Calculated properties

[hybrid DFT (HSE06)] orthorhombic indium monosulfide in Pnnm, Be-for-S substitution (BeS), 1 in every 16 substituted (remark: doubtful): theoretical width of the largest electronic gap close to E_F = 1.272 eV, theoretical energy separation between the highest filled and lowest empty states = 1.272 eV [experimental value: undoped InS (β, orthorhombic, Pnnm): band gap 2.07 eV (indirect)]
[hybrid DFT (HSE06)] FeAs₂O in Pmc2₁: theoretical width of the largest electronic gap close to E_F = 1.518 eV, theoretical energy separation between the highest filled and lowest empty states = 1.518 eV, highest spin magnetic moment among all atomic sites = 3.323 Bohr magnetons
[DFT-PBEsol] Al₁₀Ge₂O₁₉ in Cmc2₁, N-for-O substitution (NO) (site 15 of 15), 1 in every 38 substituted: theoretical width of the largest electronic gap close to E_F = 1.198 eV, theoretical energy separation between the highest filled and lowest empty states = 1.198 eV
[B3PW91] double perovskite cesium sodium bismuth chloride, I-for-Cl substitution (ICl), 1 in every 18 substituted: theoretical width of the largest electronic gap close to E_F = 4.855 eV, theoretical energy separation between the highest filled and lowest empty states = 4.855 eV [experimental value: undoped Cs2NaBiCl6 (Fm-3m): optical gap 3.1 eV (powder, diffuse reflectance)]
[DFT-PBEsol] MgCdZn₅O₇ in R3m, neutral antisite Cd on the Zn sublattice (CdZn) (site 3 of 5), 42-atom simulation cell: theoretical width of the largest electronic gap close to E_F = 0.414 eV, theoretical energy separation between the highest filled and lowest empty states = 0.414 eV
[hybrid DFT (HSE06)] ordered CdSe₀.₂₅Te₀.₇₅ in Pm, neutral antisite Cd on the Te sublattice (CdTe) (site 4 of 6), 32-atom simulation cell: theoretical width of the largest electronic gap close to E_F = 0.473 eV, theoretical energy separation between the highest filled and lowest empty states = 0.473 eV
[r2SCAN+D3(BJ)] Mg₂Cd₄SeTe₅ in P3m1: theoretical width of the largest electronic gap close to E_F = 1.133 eV, theoretical energy separation between the highest filled and lowest empty states = 1.133 eV
[DFT (r2SCAN)] ordered Mg₀.₂₅Hg₀.₇₅Te in I-42m, P-for-Te substitution (PTe), 1 in every 16 substituted: theoretical width of the largest electronic gap close to E_F = 0.458 eV, theoretical energy separation between the highest filled and lowest empty states = 0.000 eV
[HISS] ordered W₀.₅Mo₀.₅S₀.₅Se₁.₅ in R3m: theoretical width of the largest electronic gap close to E_F = 1.038 eV, theoretical energy separation between the highest filled and lowest empty states = 1.038 eV
[HSE06+D3(BJ)] InSiTe₃ in P-31m: theoretical width of the largest electronic gap close to E_F = 0.779 eV, theoretical energy separation between the highest filled and lowest empty states = 0.779 eV
[optB88-vdW] Pb₆S₂Se₃Te in P-3m1, neutral vacant Se site (VSe) (site 2 of 2), 36-atom simulation cell: theoretical width of the largest electronic gap close to E_F = 0.351 eV, theoretical energy separation between the highest filled and lowest empty states = 0.351 eV
[r2SCANh] Al₆BAs₇ in R3m, neutral vacant B site (VB), 56-atom simulation cell (remark: doubtful: the k-mesh, or the interpolation on it, may be too coarse): theoretical width of the largest electronic gap close to E_F = 0.381 eV, theoretical energy separation between the highest filled and lowest empty states = 0.130 eV
[r2SCAN50] PtNi3O6 in R3, neutral Ni vacancy (site 3 of 3), 40-atom cell (remark: doubtful): theoretical width of the largest electronic gap close to E_F = 2.389 eV, theoretical energy separation between the highest filled and lowest empty states = 2.389 eV, total spin magnetic moment of the cell = 0.000 Bohr magnetons, highest spin magnetic moment among all atomic sites = 1.827 Bohr magnetons
[DFT (r2SCAN)] Fr₂RbLuF₆ in Fm-3m, Cl-for-F substitution (ClF), 1 in every 18 substituted: theoretical width of the largest electronic gap close to E_F = 5.613 eV, theoretical energy separation between the highest filled and lowest empty states = 5.613 eV
[r2SCAN+D4] LaCuO₃ in P2₁/c, neutral vacant La site (VLa), 40-atom simulation cell: theoretical width of the largest electronic gap close to E_F = 0.303 eV, theoretical energy separation between the highest filled and lowest empty states = 0.192 eV
[r2SCAN+rVV10] CsCdTlCl₆ in P312, neutral vacant Cl site (VCl), 27-atom simulation cell: theoretical width of the largest electronic gap close to E_F = 1.952 eV, theoretical energy separation between the highest filled and lowest empty states = 0.494 eV
[hybrid DFT (HSE06)] BaPdTe in P-6m2: theoretical width of the largest electronic gap close to E_F = 0.604 eV, theoretical energy separation between the highest filled and lowest empty states = 0.604 eV
[DFT-PBEsol] ThSnI₆ in P-31c, Sc-for-Th substitution (ScTh), 1 in every 4 substituted: theoretical width of the largest electronic gap close to E_F = 1.414 eV, theoretical energy separation between the highest filled and lowest empty states = 0.000 eV
[r2SCAN+rVV10] gallium(II) sulfide in R-3m, Ge-for-S substitution (GeS), 1 in every 14 substituted: theoretical width of the largest electronic gap close to E_F = 0.741 eV, theoretical energy separation between the highest filled and lowest empty states = 0.568 eV [experimental value: GaS (3-layer polytype, R-3m): band gap 2.55 eV (film, room-temperature photoluminescence)]
[hybrid DFT (HSE06)] ordered Ge₀.₅Si₂Sn₀.₅C₂ in I-4, Ga-for-Ge substitution (GaGe), 1 in every 4 substituted: theoretical width of the largest electronic gap close to E_F = 1.100 eV, theoretical energy separation between the highest filled and lowest empty states = 0.000 eV, total spin magnetic moment of the cell = 1 Bohr magnetons, highest spin magnetic moment among all atomic sites = 0.173 Bohr magnetons
[hybrid DFT (HSE06)] hexagonal zinc selenide, Bi-for-Se substitution (BiSe), 1 in every 18 substituted: theoretical width of the largest electronic gap close to E_F = 0.988 eV, total spin magnetic moment of the cell = 1 Bohr magnetons, highest spin magnetic moment among all atomic sites = 0.295 Bohr magnetons [experimental value: undoped ZnSe (wurtzite, P63mc): band gap 2.83 eV (300 K)]
[hybrid DFT (HSE06)] 6H-zinc sulfide, Ge-for-Zn substitution (GeZn) (site 2 of 3), 1 in every 18 substituted: theoretical width of the largest electronic gap close to E_F = 2.059 eV, theoretical energy separation between the highest filled and lowest empty states = 2.059 eV [experimental value: undoped ZnS (6H, P63mc): band gap 3.84 eV]
[DD-r2SCANH] ordered Na₀.₈Li₀.₂I in Immm, neutral vacant I site (VI) (site 3 of 3), 50-atom simulation cell: theoretical width of the largest electronic gap close to E_F = 3.510 eV, theoretical energy separation between the highest filled and lowest empty states = 1.841 eV, total spin magnetic moment of the cell = 1 Bohr magnetons, highest spin magnetic moment among all atomic sites = 0.009 Bohr magnetons
[hybrid DFT (HSE06)] magnesium sesquicarbide in C2/m, Cd-for-Mg substitution (CdMg), 1 in every 24 substituted: theoretical width of the largest electronic gap close to E_F = 2.363 eV, theoretical energy separation between the highest filled and lowest empty states = 2.363 eV
[PBE0-1/3] Sn₃GeSi₁₀ in R3m: theoretical width of the largest electronic gap close to E_F = 1.636 eV, theoretical energy separation between the highest filled and lowest empty states = 1.636 eV
[r2SCAN+rVV10] HfSn2S6 in P-3m1, As substituting for S (site 1 of 3), 1 in 24 (remark: doubtful: the moment doesn't fit the electron count, so bands are partly filled on this k-mesh): theoretical width of the largest electronic gap close to E_F = 0.698 eV, theoretical energy separation between the highest filled and lowest empty states = 0.000 eV
[HISS] La₃SbO₇ in Cmcm, neutral native O interstitial (Oᵢ), 44-atom simulation cell: theoretical width of the largest electronic gap close to E_F = 5.466 eV, theoretical energy separation between the highest filled and lowest empty states = 5.466 eV
[DFT (r2SCAN)] LaTaN2O in Pmc21, Ca substituting for La (8-fold site), 1 in 8: theoretical width of the largest electronic gap close to E_F = 1.329 eV, theoretical energy separation between the highest filled and lowest empty states = 0.000 eV [experimental value: undoped LaTaN2O (C2/m): band gap 1.99 eV (powder, diffuse reflectance)]
[hybrid DFT (HSE06)] Ti₃Si₅C₈ in Pm, neutral vacant Si site (VSi) (site 5 of 5), 32-atom simulation cell (remark: doubtful: the cell, or its vacuum, may be too small for this result): theoretical width of the largest electronic gap close to E_F = 1.308 eV, theoretical energy separation between the highest filled and lowest empty states = 1.308 eV
[hybrid DFT (HSE06)] ScAgP₂O₇ in C2, neutral vacant P site (VP), 33-atom simulation cell: theoretical width of the largest electronic gap close to E_F = 2.123 eV, theoretical energy separation between the highest filled and lowest empty states = 1.641 eV, total spin magnetic moment of the cell = 3 Bohr magnetons, highest spin magnetic moment among all atomic sites = 0.674 Bohr magnetons
[DFT (r2SCAN)] ordered In₀.₃₇₅Ga₀.₆₂₅P₀.₈₇₅As₀.₁₂₅ in Cm, Ge-for-Ga substitution (GeGa) (site 2 of 5), 1 in every 10 substituted (remark: doubtful: the moment doesn't fit the electron count, so bands are partly filled on this k-mesh): theoretical width of the largest electronic gap close to E_F = 0.346 eV, theoretical energy separation between the highest filled and lowest empty states = 0.000 eV
[SCAN+rVV10] MgZn₅S₅Se in R3m, neutral antisite S on the Se sublattice (SSe), 48-atom simulation cell: theoretical width of the largest electronic gap close to E_F = 2.181 eV, theoretical energy separation between the highest filled and lowest empty states = 2.181 eV